Calculated properties

Ge11Ir5O32 (Pmm2)
functional: r2SCAN meta-GGA
max. atomic moment: 0.32 μB
saturation magnetization: 0.01 T
magnitude of the spin polarisation P at the Fermi energy: 7 %

SrCa3Mn8O16 (Pm)
functional: HSE06 hybrid DFT
max. atomic moment: 3.34 μB
saturation magnetization: 0.00 T
magnetic energy difference ΔE = E_other − EFM (lowest-energy other order): -53 meV per magnetic atom

CaUB4C4 (P4/mnc)
functional: r2SCAN meta-GGA
max. atomic moment: 2.27 μB
saturation magnetization: 0.00 T
magnitude of the spin polarisation P at the Fermi energy: 0.00 %
magnetic energy difference ΔE = E_other − EFM (lowest-energy other order): -59 meV per magnetic atom

Sr2CoRuO6 (P4/mbm)
functional: r2SCAN meta-GGA
max. atomic moment: 2.42 μB
saturation magnetization: 0.59 T
magnitude of the spin polarisation P at the Fermi energy: 51 %
magnetic energy difference ΔE = E_other − EFM (lowest-energy other order): 17 meV per magnetic atom

GdBiV6O18 (P1)
functional: r2SCAN meta-GGA
remark: the magnetic order is undecided
max. atomic moment: 6.89 μB
saturation magnetization: 0.21 T
magnetic energy difference ΔE = E_other − EFM (lowest-energy other order): 0.0 meV per magnetic atom

orthorhombic LaVO3
functional: r²SCAN+U
max. atomic moment: 1.47 μB
magnetic energy difference ΔE = E_other − EFM (lowest-energy other order): -24.5 meV per magnetic atom
experiment: ordered moment 1.3 μB (distorted perovskite, for V, neutron scattering)

Y2NiRu (Fm-3m)
functional: r2SCAN meta-GGA
remark: the magnetic order is undecided
max. atomic moment: 0.51 μB
saturation magnetization: 0.06 T
magnitude of the spin polarisation P at the Fermi energy: 5 %
magnetic energy difference ΔE = E_other − EFM (lowest-energy other order): 3 meV per magnetic atom

Zn2NiO4 (Cmmm)
functional: r2SCAN meta-GGA
max. atomic moment: 0.51 μB
saturation magnetization: 0.13 T
magnitude of the spin polarisation P at the Fermi energy: 24 %
magnetic energy difference ΔE = E_other − EFM (lowest-energy other order): 28 meV per magnetic atom

Ta3V14S32 (P-3m1)
functional: r2SCAN meta-GGA
remark: the magnetic order is undecided
max. atomic moment: 1.67 μB
saturation magnetization: 0.19 T
magnetic energy difference ΔE = E_other − EFM (lowest-energy other order): -5 meV per magnetic atom

CsSc4RuS4 (R-3m)
functional: r2SCAN meta-GGA
remark: the magnetic order is undecided
max. atomic moment: 0.50 μB
saturation magnetization: 0.02 T
magnitude of the spin polarisation P at the Fermi energy: 3 %
magnetic energy difference ΔE = E_other − EFM (lowest-energy other order): 0.0 meV per magnetic atom

MgFe5O9 (P-1)
functional: HSE06 hybrid DFT
max. atomic moment: 3.93 μB
saturation magnetization: 0.00 T
magnetic energy difference ΔE = E_other − EFM (lowest-energy other order): -179 meV per magnetic atom

TaPd3H (I4mm)
functional: r2SCAN meta-GGA
remark: the magnetic order is undecided
max. atomic moment: 0.18 μB
saturation magnetization: 0.08 T
magnitude of the spin polarisation P at the Fermi energy: 40 %
magnetic energy difference ΔE = E_other − EFM (lowest-energy other order): 2.8 meV per magnetic atom